Simulation summary

tetragonal YC2 in I4/mmm (uniaxial strain ε = +1% along [110]) was studied in HSE06 hybrid DFT, where its density of states within about 0.2 eV of the Fermi level equals 0.218 states/eV per atom, its mean Fermi velocity equals 10.60 10⁵ m/s, its energy relative to the unstrained cell equals 0.883 meV/atom and its uniaxial stress, positive in tension equals 2.028 GPa. orthorhombic La2CuN3 in Immm was studied in MACE-MPA-0 (machine-learned potential) (remark: without LO-TO splitting), where its highest zone-center phonon frequency equals 476 cm⁻¹. Within DFT-LDA, orthorhombic C3H5N3O8 in Cmc21 ((001) plane strained biaxially by -1%) is found to have a calculated smallest direct gap of 3.549 eV. Ir was studied in DFT (PBEsol), where its bulk modulus equals 391 GPa. Experiment gives Ir (Fm-3m) a bulk modulus of 355 GPa. Within MACE-MPA-0 (machine-learned potential), monoclinic Pt2ZnSi in P21/m is found to have a bulk modulus of 112 GPa. Within DFT (PBEsol), tetragonal GdPd2P2 in I4/mmm (lattice fixed to that of GdNi2P2) is found to have a mean distance to the nearest neighbour of 2.332 Å and a mean distance from the Pd site to its 4 nearest neighbours of 2.325 Å. Within r2SCAN-L, rhombohedral InAl4P4Sb in R3m ((0001) biaxial strain, ε∥ = +3%, ε⊥ = 0) (remark: doubtful) is found to have a mean electron effective mass of 0.19 electron masses. Within r2SCAN+rVV10, C2H2Cl4 in P21/c is found to have a formation energy of -0.35 eV per atom. tetragonal MoRu8 in I4/mmm was studied in AM05 (remark: doubtful: it includes the strain energy of another functional's geometry), where its formation energy equals 0.11 eV per atom. Within SevenNet-0 (machine-learned potential), Pb2ZnGe2O7 in P-421m is found to have a volume of 15.9 Å³ per atom. Within PET-OMat-S (machine-learned potential), tetragonal Fe4IrRhSi2 in P-4m2 is found to have a volume of 12.3 Å³ per atom. Within HSE06 hybrid DFT, tetragonal K2NaLaF6 in I4/m is found to have a calculated band gap of 8.19 eV. tetragonal HfTaGe in P4/nmm (under an applied pressure of 2.5 GPa) was studied in DFT (PBEsol), where its density of states within about 0.2 eV of the Fermi level equals 0.349 states/eV per atom. Y2TeS in P63/mmc was studied in HSE03, where its volume equals 24.6 Å³ per atom. YHfNO2 in I212121 (at 5 GPa) was studied in DFT (PBEsol), where its volume equals 12.5 Å³ per atom. tetragonal Zr3NbFe2 in P4/mmm was studied in SevenNet-0 (machine-learned potential), where its lowest optical phonon at the zone centre (negative if imaginary) equals 54.39 cm⁻¹. hexagonal Zr6RuGa2 in P-62m was studied in r2SCAN meta-GGA, where its elastic constant C33 equals 165.2 GPa, its elastic constant C44 equals 59.12 GPa, its Poisson's ratio (Hill average) equals 0.301, its longitudinal speed of sound in a polycrystal equals 5.079 km/s, its transverse speed of sound in a polycrystal equals 2.709 km/s and its elastic Debye temperature equals 330.4 K. cubic Sc3AlO in Pm-3m was studied in HSE06 hybrid DFT, where its density of states within about 0.2 eV of the Fermi level equals 0.482 states/eV per atom. Within r2SCAN+D3(BJ), rhombohedral Hf2PtS6 in R-3 is found to have a bulk modulus of 37 GPa. Within vdW-DF, tetragonal LiCd2InSe4 in I-42m ((001) plane strained biaxially by -1.5%) is found to have a hole mass (harmonic mean over directions) of 0.345 m_e. Within DFT (PBEsol), hexagonal MoSe2 in P-6m2 (under an applied pressure of 1.5 GPa) is found to have a mean electron effective mass of 0.59 electron masses. When MoSe2 (P63/mmc) is measured, the electron mass is 0.8 m_e (monolayer). tetragonal Sr2SnO4 in P42/ncm was studied in HSE06 hybrid DFT, where its calculated band gap equals 4.52 eV. When Sr2SnO4 (Cmce) is measured, the optical gap is 4.6 eV (roughly, at an unstated temperature, by optical absorption). Within DFT-LDA, orthorhombic PdNi3B2 in Fmm2 (uniaxial strain ε = -1% along [100]) is found to have a density of states within about 0.2 eV of the Fermi level of 0.594 states/eV per atom. orthorhombic Cl in Cmce (uniaxial strain ε = +2.25% along [100]) was studied in HSE06+D3, where its calculated smallest direct gap equals 4.343 eV, its energy relative to the unstrained cell equals 0.164 meV/atom and its uniaxial stress, positive in tension equals 0.135 GPa. Within HSE06 hybrid DFT, TiSb3P in Pm (+3% uniaxial strain along [010]) is found to have a density of states within about 0.2 eV of the Fermi level of 0.498 states/eV per atom, an energy relative to the unstrained cell of 4.163 meV/atom and a uniaxial stress, positive in tension of 0.210 GPa. Within rev-vdW-DF2, 1T-ZrTe2 (uniaxial strain ε = -1.6% along [1-100]) is found to have a volume of 29.6 Å³ per atom. Within DFT (PBEsol), Ge6Si3C in R3m (-1.2% biaxial strain in the (0001) plane) is found to have a density of states within about 0.2 eV of the Fermi level of 0.063 states/eV per atom, an energy relative to the unstrained cell of 3.542 meV/atom and a mean in-plane stress, positive in tension of -2.414 GPa. Within r2SCAN meta-GGA, tetragonal Co3FePdNi3 in P4mm is found to have a density of states within about 0.2 eV of the Fermi level of 0.740 states/eV per atom, a spin polarisation near the Fermi level of -63.64 % and a largest spin moment on one atom of 2.958 μB. tetragonal RbCl2 in I4/mmm was studied in DFT (PBEsol), where its calculated smallest direct gap equals 2.595 eV. monoclinic S in C2/c (under +3% shear between [010] and [001]) was studied in DFT-LDA, where its calculated band gap equals 0.84 eV. In experiments on unstrained S (native sulfur, Fddd), the band gap is 2.6 eV (approximate). Within PET-OMat-S (machine-learned potential), MoPd3 in Pm-3m is found to have a formation energy of 0.04 eV per atom. tetragonal MgCdZn2O4 in I-4m2 was studied in TPSS, where its calculated smallest direct gap equals 2.091 eV.